Calculated properties

MACE-MPA-0 (machine-learned potential) predicts that orthorhombic W3NbS6Te2 in Imm2 (remark: doubtful: it includes the strain energy of another functional's geometry) has a heat of formation of -0.65 eV/atom.

PET-OMAD-S (machine-learned potential) gives orthorhombic BaZnHgGa2 in Imm2 a lowest optical-branch frequency at the BZ center (negative for an imaginary mode) of 48.34 cm⁻¹.

SevenNet-l3i5 (machine-learned potential) gives hexagonal Zr3NiGa2Al3 in P-62m a G_Hill of 37.65 GPa, a modulus of elasticity (Hill average) of 102.2 GPa, an elastic tensor component C11 of 161.7 GPa, an elastic tensor component C12 of 90.33 GPa, an elastic tensor component C13 of 102.1 GPa and an elastic tensor component C33 of 155.0 GPa.

DFT-r2SCAN gives MgCd3Se3Te in Pmm2 a DOS near E_F (about ±0.2 eV) of 0.101 states/eV per atom.

DFT-PBEsol gives Sc6Se5 in C2/m a Debye temperature from elastic wave velocities of 337.4 K.

GFN1-xTB (tight binding) gives cubic Pd7Cd in Fm-3m a cell volume per atom of 15.9 Å3/atom.

DFT-r2SCAN predicts that monoclinic PdCo2AsTe in P21/m has a cell volume per atom of 16.5 Å3/atom.

DFT-r2SCAN predicts that monoclinic InAl2GaAs2P2 in Cm has a mean distance between the phosphorus site and the 4 closest atoms of 2.431 Å.

DFT-PBEsol gives monoclinic BaGd2Se3 in C2/m (biaxially strained by -0.8% in the (100) plane) a DOS near E_F (about ±0.4 eV) of 1.672 states/eV per atom, a largest local spin magnetic moment μ_spin of 6.898 Bohr magnetons, a strain energy E_s of 1.062 meV atom⁻¹ and an average in-plane stress (tensile positive) of -0.838 GPa.

DFT-r2SCAN predicts that Nb3VN5 in Cm has a DOS near E_F (about ±0.2 eV) of 0.299 states/eV per atom.

DFT (LDA) predicts that cubic Au3Sn in Fm-3m has a cell volume per atom of 18.2 Å3/atom.

Measurements on unstrained AgGaTe2 (I-42d) find a band gap of 1.32 eV. r2SCAN0 predicts that chalcopyrite AgGaTe2 (under biaxial strain of +1.5% in the (001) plane, other dimensions fixed) has a calculated direct gap E_g,dir of 1.908 eV.